Computed values

When SrMgPCl (P3m1) is calculated with MS2, the cell volume per atom is 26.7 A^3/atom.
We ran DFT-PBEsol on Pb4S3O5 (P1) and found that its cell volume per atom is 17.5 A^3/atom.
Experiment gives SiC (R3m) a volume of 10.33 Å³/atom (diffraction). We ran r2SCAN+rVV10 on SiC (P-6m2) and found that its cell volume per atom is 14.0 A^3/atom.
When NaBeAs (P63/mmc) is measured, the volume is 18.85 Å³/atom (diffraction). We ran PBEsol+D3(BJ) on NaBeAs (P63/mmc) and found that its cell volume per atom is 17.5 A^3/atom.